DFT results

Crystal	Symmetry	Case	Theory	Remark	Formation energy [eV/atom]	measured
PbPtPdYb	P4/mmm	(2+2) SL	MACE-MPA-0 (machine-learned potential)	-	-0.5	-
Ti2CdC	R-3m	-	RPA@r²SCAN	-	-0.6	-
AlSb	P42/mnm	-	PBEsol+D3(BJ)	-	0.1	AlSb (F-43m): formation enthalpy = -50.4 kJ/mol (298 K, tabulated standard enthalpy)
Fe2Co4ZnSi	P4/nmm	2 + 2 superlattice	PBEsol	-	-0.3	-
TaNbGaC	Pm	1 + 1 superlattice	vdW-DF3-opt1	doubtful: it includes the strain energy of another functional's geometry	-0.6	-
Co2Ta	Fd-3m	-	LDA	doubtful: it includes the strain energy of another functional's geometry	-0.3	-
CaAsH	R3m	-	PBEsol+D3(BJ)	-	-0.8	-
Cr5Ge	Cmmm	-	PBEsol	-	0.0	-